Formula  Symmetry  measured  Method  Volume per atom [Å^3/atom]
Cl₂CsKO₈  R3̄m, no. 166  -  r2SCANh  17.1
Al₂LaZn₉  I4₁/amd, no. 141  -  DFT (r2SCAN)  16.2
Ba4SbCl5  Immm  -  HSEsol  36.8
RbAgHfTe3  P21/m  volume = 31.51 Å³/atom (diffraction)  DFT (r2SCAN)  33.0
Ni4Be3Si  R-3m  -  DFT (r2SCAN)  9.3
C₂TiV  R3̄m, no. 166  -  DFT (r2SCAN)  9.5
Al2GeSe  P-4m2  -  hybrid DFT (HSE06)  23.9
CsMo₃Se₃  P6₃/m, no. 176  -  r2SCAN+rVV10  25.4
IrNi₅  C2/m, no. 12  -  DFT (r2SCAN)  11.3
Co₅Ga₄Mn  P4/mmm, no. 123  -  DFT (r2SCAN)  11.7
Ir2TiAl  I4/mmm  -  DFT (r2SCAN)  14.3
Cr₃Te₄  C2/m, no. 12  -  DFT (r2SCAN)  25.1
Na3Cd11  Immm  -  r2SCAN+rVV10  24.1
Hg₃Li₄Pb  P4/mmm, no. 123  -  r2SCAN+rVV10  18.6
Te₄Zr  P2₁/m, no. 11  -  r2SCAN+rVV10  33.7
FeCo2B  Pnma  -  DFT (r2SCAN)  9.5
AsN9  P21/c  -  HSE06+D3  14.4
BeS₄Zn₃  R3m, no. 160  -  r2SCAN+rVV10  18.1
GeInS  R3̄m, no. 166  -  vdW-DF3-opt2  25.6
Y2ScN3  P-3m1  -  DFT (r2SCAN)  13.6
GeTeZr₂  P6₃/mmc, no. 194  -  r2SCAN+rVV10  22.5
Fe₇Ge₅O₁₈  P1, no. 1  -  r2SCAN+U+rVV10  10.1
GaGeLi  P6₃mc, no. 186  volume = 17.07 Å³/atom (diffraction)  r2SCAN+rVV10  16.9
La3RhSe2  C2/m  -  DFT (r2SCAN)  28.5